First-principles data

Task: estimate the DFT (PBEsol) result for Ca4AsPO (I4mm) (remark: without LO-TO splitting).
Answer: highest optical phonon frequency at Γ 442 cm^-1

Q: What does WC give for the lithium oxide LiO (P-6m2)?
A: The V/N is 8.3 Å^3/atom.
In the lab, LiO (P63/mmc) shows a volume of 8.37 Å³/atom (diffraction).

Q: What does DFT-LDA give for intermetallic Ba2PdCu (R3m) (remark: doubtful)?
A: The mean magnitude of the group velocity on the Fermi surface is 3.240 10⁵ m/s.

Task: estimate the DFT (PBEsol) result for Rb2CaCl2I2 (I4/mmm).
Answer: electron effective mass 0.33 m_e

Q: What does DFT (PBEsol) give for B19 MoRh?
A: The lowest optical phonon frequency at Γ (imaginary shown as negative) is 82.05 cm^-1.

Task: estimate the PET-OMat-S (machine-learned potential) result for Al5P2As2Sb (R3m).
Answer: formation energy from the elements -0.43 eV atom⁻¹

Q: What does r2SCAN meta-GGA give for intermetallic Ti2Co3NiAl6 (I4mm)?
A: The lattice parameter a is 3.975 Å, the lattice parameter c is 19.61 Å, the mass density is 5.287 g/cm^3, the mean NN distance is 2.511 Å, the shortest Co–neighbor distance in the first coordination shell is 2.443 Å and the maximum distance from Co to its first-shell neighbors is 2.465 Å.

Q: What does DFT-LDA give for RbO2Cl (Cmcm) ((001) biaxial strain, ε∥ = +1%, ε⊥ = 0)?
A: The strain energy is 0.766 meV per atom and the direction-averaged in-plane stress σip (positive for tension) is 0.660 GPa.